First-principles data

molybdenum diselenide, nanosheet, +1.2% uniaxial strain in its plane, at right angles to a shortest lattice vector by HSE03 -> theoretical smallest direct gap 1.836 eV
Ta2O5 (Pmmn), -1.5% uniaxial strain along [010] by HSE06@PBE -> theoretical smallest direct gap 4.771 eV; vs experiment: unstrained Ta2O5 (Amm2): band gap 4.0 eV (powder, diffuse reflectance)
ordered Hf0.25Ti0.75O2 (Cmmm, no. 65), -0.5% biaxial strain in the (001) plane by DFT (LDA) -> theoretical smallest direct gap 2.048 eV
ordered MgCdSi0.5Ge0.5O4 (Imm2, no. 44) by HSE06@PBE -> theoretical smallest direct gap 3.444 eV
NaLaSn2O6 (I-42m) by DFT-HSE06 -> theoretical smallest direct gap 3.634 eV
ordered In0.5Ga0.5P0.5As0.5 (P3m1, no. 156), -3% uniaxial strain along [0001], other dimensions held by GW (G0W0@PBE) -> theoretical smallest direct gap 0.670 eV
zinc-blende AlAs (F-43m), +1.6% biaxial strain in the (110) plane, other dimensions held by PBE0@PBE -> theoretical smallest direct gap 3.094 eV; vs experiment: unstrained AlAs (F-43m): smallest direct gap 3.13 eV (Gamma-Gamma)
rhombohedral barium titanate (R3m, no. 160) by GW (G0W0@PBE) -> theoretical smallest direct gap 4.645 eV; vs experiment: BaTiO3 (P4mm): smallest direct gap 3.05 eV (298 K, optical absorption)
V6Na3N11 (P4bm, no. 100) by DFT (LDA) -> theoretical smallest direct gap 1.161 eV
ordered Al0.5In0.5N (R-3m, no. 166), +2.25% uniaxial strain along [0001] by DFT-PBEsol -> theoretical smallest direct gap 2.254 eV; vs experiment: Al0.5In0.5N (alloy, wurtzite, P63mc): optical gap 2.56 eV (film, sputtered on sapphire, degenerate n-type 10^20-10^21 cm-3, Burstein-Moss shifted)
InCu7O4 (C2/m), +3.6% biaxial strain in the (001) plane, other dimensions held by optB88-vdW -> theoretical smallest direct gap 0.981 eV
GeBi3SbSe7 (P3m1, no. 156) by DFT (LDA) (remark: doubtful: the gap is so narrow that the bands may be crossed or inverted) -> theoretical smallest direct gap 0.135 eV
NaLaTi2O6 (P4/mmm) by HSE03 -> theoretical smallest direct gap 3.360 eV
HfO2 (P42/nmc) by DFT-PBEsol -> theoretical smallest direct gap 4.665 eV; vs experiment: HfO2 (phase not stated): smallest direct gap 5.9 eV
SnZnCdO4 (Pmma, no. 51), +1.6% biaxial strain in the (001) plane by r²SCAN+rVV10 -> theoretical smallest direct gap 0.906 eV
SnGeSe2, sheet by HSE06@PBE -> theoretical smallest direct gap 1.607 eV